Task: estimate the MS2 result for zircon (ZrSiO4).
Answer: a-axis length 6.626 Å and length of lattice vector c 5.977 Å
In experiments on it, a = 6.627, c = 5.979 Å (diffraction).